First-principles data

| crystal | space group | case | theory | remark | result | lab value |
|---|---|---|---|---|---|---|
| alpha-Si3N4 | - | uniaxially strained by +1.5% along [1-100] | DFT (PBEsol) | - | energy relative to the unstrained cell 2.374 meV/atom; uniaxial stress, positive in tension 4.958 GPa | - |
| cubic perovskite CaVO3 | - | P = 3 GPa | r2SCAN meta-GGA | - | volume 10.7 Å³/atom | - |
| PbSnP2 | P-6m2, #187 | - | WC | doubtful: it includes the strain energy of another functional's geometry | energy of formation 0.16 eV/atom | - |
| CuCdAsBr | - | sheet | DFT (PBEsol) | doubtful | work function 5.16 eV | - |
| NaCl-type SnAs | - | - | r2SCAN meta-GGA | - | bulk modulus 73 GPa | - |
| ScGa2AlO6 | Cm, #8 | P = 3 GPa | GLLB-SC | - | hole mass (harmonic mean over directions) 3.608 m_e | - |
| NbCl2Br2 | Cm | at 3 GPa | DFT (PBEsol) | - | calculated smallest direct gap 0.785 eV | - |
| Hf2WCrN2 | P4mm, #99 | - | DFT (PBEsol) | - | energy of formation -1.21 eV/atom | - |
| Ta5MoC6 | C2/m | - | r2SCAN meta-GGA | - | density of states within about 0.4 eV of the Fermi level 0.332 states/eV per atom | - |
| Hf3TiO8 | Immm | +2.25% biaxial strain in the (001) plane | DFT (PBE) | doubtful | mean electron mass 1.53 m_e | - |
| La2RuAlO6 | P4/mmm, #123 | - | DFT (PBE) | - | net moment 0.07 μB/atom | - |
| LuScTa2O8 | P2 | - | DFT (PBE) | doubtful | hole mass (harmonic mean over directions) 2.857 m_e | - |
| MgZn2O3 | Imm2 | - | DFT (PBEsol) | - | volume 11.8 Å³/atom | - |
| In3P2As | I-4m2, #119 | - | GFN1-xTB (tight binding) | - | volume 27.0 Å³/atom | - |
| LaTaO4 | P2/c, #13 | - | DFT (PBEsol) | - | elastic Debye temperature 395.2 K | - |
| VZrCN | R3m, #160 | - | r2SCAN meta-GGA | - | volume 10.7 Å³/atom | - |
| C11b WSi2 | - | uniaxially strained by -1.2% along [110] | AM05 | - | calculated band gap 0.00 eV | WSi2 (hexagonal, P6222): band gap = 0.4 eV (film, thermal gap from intrinsic region above 800 K, metastable phase, sheet resistivity vs temperature) |
| pyrite-type HAlO2 | - | P213 starting geometry | PET-MAD-S 1.6 (machine-learned potential) | - | volume 6.7 Å³/atom | HAlO2 (Pnma): volume = 7.38 Å³/atom (diffraction) |
| NiIn2S4 thiospinel | - | uniaxially strained by -1.5% along [111] | DFT (PBEsol) | - | net moment 0.17 μB/atom | - |
| ScBN2 | Cm, #8 | ε_biax = +2% in the (001) plane | DFT (PBE) | - | volume 10.0 Å³/atom | - |
| stannite Cu2CoSiS4 | - | ε_biax = +0.8% in the (001) plane | r2SCAN meta-GGA | - | strain normal to the (001) plane -0.941 % | - |
| Cd3HgZnTe5 | Cm, #8 | - | DFT (PBEsol) | - | transverse speed of sound in a polycrystal 1.578 km/s; elastic Debye temperature 164.7 K | - |
| LiZnF3 | Cmcm, #63 | P = 4 GPa | PBE0@PBE | - | calculated band gap 7.81 eV | - |
| TaMoIr3Co3 | Amm2, #38 | ε_biax = +0.75% in the (010) plane | DFT (PBEsol) | - | lattice constant a 4.293 Å; lattice constant b 5.341 Å; lattice constant c 9.221 Å; density 16.18 g/cm³; mean distance to the nearest neighbour 2.568 Å; shortest distance from Co to its first shell of neighbours 2.506 Å | - |
| CaSnBi2 | P4/mmm, #123 | - | r2SCAN meta-GGA | - | density 8.101 g/cm³; mean distance to the nearest neighbour 3.424 Å; lattice constant a 5.066 Å; lattice constant c 4.606 Å; mean distance from the Bi site to its 12 nearest neighbours 3.476 Å | - |
| KLaTi2O6 | P4/mmm, #123 | - | r2SCAN meta-GGA | - | mean electron mass 0.64 m_e | - |
| BaCo2HfO6 | R-3c | - | PBE+U | - | largest spin moment on one atom 2.960 μB | - |
| HfTiGe2 | R-3m, #166 | - | DFT (PBEsol) | - | energy of formation -0.57 eV/atom | - |
| Ti4In2CN | P-3m1 | +3% uniaxial strain along [11-20] | DFT-LDA | - | calculated band gap 0.00 eV | - |
| SnSSe | P-3m1, #164 | ε_biax = +0.5% in the (0001) plane | PET-MAD-S 1.6+D3(BJ) (machine-learned potential) | - | energy relative to the unstrained cell 0.560 meV/atom; mean in-plane stress, positive in tension 0.726 GPa | - |
| Ta2TiN3 | P-6, #174 | - | TPSS | - | density of states within about 0.2 eV of the Fermi level 0.241 states/eV per atom | - |
| MgTaNbO6 | P42nm, #102 | ε_biax = +0.75% in the (001) plane | DFT (PBEsol) | without LO-TO splitting | top optical phonon 855 cm-1 | - |